1. orthorhombic AgNa2Sb (space group Cmcm, orthorhombic): r²SCAN+rVV10 volume 26 Å³ per atom; vs observed: volume 26.50 Å³/atom (diffraction)
2. Li5Sn (space group Immm): r2SCAN magnetic moment 0.1 μB per atom
3. PbBiO2I (space group Cmcm): HSE06 calculated band gap 2.7 eV; vs observed: PbBiO2I (alloy, I4/mmm): band gap 2.39 eV (optical absorption edge)
4. orthorhombic TiCuLaO4 (space group Cmme, orthorhombic): r2SCAN density 5.57 g/cm³, energy above competing phases 82 meV/atom, cohesive energy 6.29 eV/atom